r2SCAN+D3(BJ) gives TiNbSe4 (space group P2/m) (+1% biaxial strain in the (001) plane) a volume of 22.1 Å³/atom.
HSE06+D3(BJ) gives La2TeSeS (space group P2/m) a volume of 31.7 Å³/atom.
TM gives hexagonal WC (space group P6̄m2) a volume of 10.4 Å³/atom. When it is measured, the volume is 10.32 Å³/atom (diffraction).
rSCAN gives RhIn2 (space group Fm-3m) a volume of 21.1 Å³/atom.
r²SCAN gives ZnNaAsO₄ (space group I4̄) (under uniaxial strain of -2% in the [100] direction) a volume of 14.2 Å³/atom.
r²SCAN predicts that CdCa₃BaTe₅ (space group Cm) has a volume of 34.1 Å³/atom.
r²SCAN predicts that Sn₃MgS₂Se₂ (space group R3m) has a volume of 24.6 Å³/atom.
r²SCAN predicts that AlGa₂As₃ (space group P3m1) (+1.2% isotropic strain within the (0001) plane) has a volume of 23.3 Å³/atom.
PBEsol gives MoLiRbO₄ (space group I4̄) a volume of 18.4 Å³/atom.
PET-MAD-S 1.6 (machine-learned potential) predicts that Al₉Nb₂Ti (space group Fmmm) has a volume of 15.7 Å³/atom.
MACE-MPA-0 (machine-learned potential) predicts that ScY₃O₆ (space group R3̄) (under uniaxial strain of +1% in the [112̄0] direction) has a volume of 14.5 Å³/atom.
MACE-MPA-0 (machine-learned potential) predicts that Ni4SiGe (space group Imma) has a volume of 12.0 Å³/atom.
r2SCAN+SOC predicts that SnIn (space group P4/mmm) (under uniaxial strain of -1% in the [100] direction) (remark: doubtful: the k-mesh, or the interpolation on it, may be too coarse) has a volume of 26.8 Å³/atom.
PET-OMat-S (machine-learned potential) gives InGeTe₂ (space group R3̄m) (under uniaxial strain of -0.5% in the [11̄00] direction) a volume of 28.8 Å³/atom.
HISS predicts that Mo₃As₂P (space group P6̄2c) has a volume of 15.0 Å³/atom.
r²SCAN gives Cu₅Ir₂ (space group C2/m) a volume of 12.4 Å³/atom.
PET-OMAD-S (machine-learned potential) gives AgTaZr (space group P4/nmm) a volume of 18.7 Å³/atom.
r²SCAN gives ordered SrS₀.₂Se₀.₈ (space group I4/mmm) (external pressure of 3 GPa) a volume of 28.5 Å³/atom.
HSEsol+SOC predicts that M'-TaYO₄ (space group P2/c) has a volume of 11.9 Å³/atom. When TaYO4 (P2/c) is measured, the volume is 12.22 Å³/atom (diffraction).
r²SCAN gives Al₃In₃NP₅ (space group P3m1) (external pressure of 1.5 GPa) a volume of 21.0 Å³/atom.
r²SCAN gives Zn₃Ta (space group Pm3̄m) a volume of 14.7 Å³/atom.
EAM (force field) gives PtTi₃ (space group Pm3̄n) a volume of 17.2 Å³/atom. Experiment gives PtTi3 (Pm-3n) a volume of 15.91 Å³/atom (diffraction).
PBEsol predicts that ScZn₂LiSe₄ (space group I4̄2m) (external pressure of 1.5 GPa) has a volume of 23.1 Å³/atom.
PBEsol predicts that AuTa₂ (space group P4/nmm) has a volume of 17.3 Å³/atom.